crystal, symmetry, system, experiment, method, remark, volume per atom [A^3/atom]
K2GaH5, P4/mmm, -, -, PBEsol, doubtful: two programs disagree under PBEsol, 15
monoclinic In3GaAl6As6Sb4, "C2, No. 5", uniaxially strained by +2% along [100], -, PBEsol, -, 27
rhombohedral Pd2Co3Ni2, "R3m, No. 160", -, -, PBEsol, -, 12
monoclinic La2Au2CuPt3, "Cm, No. 8", "biaxial ε_∥ = +1.2%, (001) plane", -, r²SCAN, -, 21
tetragonal IrCoAl2, "P4/mmm, No. 123", "biaxial ε_∥ = +2%, (001) plane", -, MS1, -, 13
orthorhombic Al2Pt, "Cmc2_1, No. 36", -, Al2Pt (Fm-3m): volume = 17.20 Å³/atom (diffraction), LDA, -, 15
trigonal Nb4Ta3Mo2, "P-3m1, No. 164", under 8 GPa pressure, -, r²SCAN, -, 17
rhombohedral Y3AlTe6, "R-3, No. 148", -, -, MACE-MPA-0 (machine-learned potential), -, 33
cubic NaYCo4O8, "F-43m, No. 216", "biaxial ε_∥ = -1%, (001) plane", -, r²SCAN, -, 10
monoclinic NbIr2, "C2/m, No. 12", -, -, PBEsol, -, 15
tetragonal MnCoAl2, "P4/mmm, No. 123", -, -, r²SCAN, doubtful, 13
tetragonal Co4ZnGa3, "P4/mmm, No. 123", -, -, HISS, -, 11
tetragonal SrRh2SiGe, "I4mm, No. 107", -, -, r²SCAN, -, 19
cubic La2BiScSe6, "Fm-3m, No. 225", under 1 GPa pressure, -, CHGNet 0.3.0 (machine-learned potential), -, 28
tetragonal Sr2Au10AlGa, "P-4m2, No. 115", -, -, PET-OMat-S (machine-learned potential), -, 20
tetragonal Zr2NbSb, "P4/mmm, No. 123", -, -, PBEsol, -, 20
cubic Ru3As, "Pm-3n, No. 223", -, -, SevenNet-0 (machine-learned potential), -, 14
monoclinic TaMoW4, "C2/m, No. 12", -, -, r²SCAN, -, 16
hexagonal MnGa2Al6, "P-62m, No. 189", uniaxially strained by +1% along [0001], -, r²SCAN, -, 15
triclinic HfTiZr2O2, "P1, No. 1", under 4.5 GPa pressure, -, MACE-MPA-0 (machine-learned potential), -, 15
SrCu2GeS4, I-42m, -, SrCu2GeS4 (P32): volume = 20.81 Å³/atom (diffraction), MACE-MPA-0 (machine-learned potential), doubtful: it relaxed to a cell whose proportions differ from the given one's by over 8%, 21
monoclinic Sr3RuO6, "C2/m, No. 12", -, -, PET-OMat-S (machine-learned potential), -, 15
monoclinic C2H6N4Se2, "P2_1/c, No. 14", "biaxial ε_∥ = +0.5%, (001) plane", -, r2SCAN+D3(BJ), -, 11
triclinic KCdFBrCl, "P1, No. 1", -, -, PBEsol, -, 27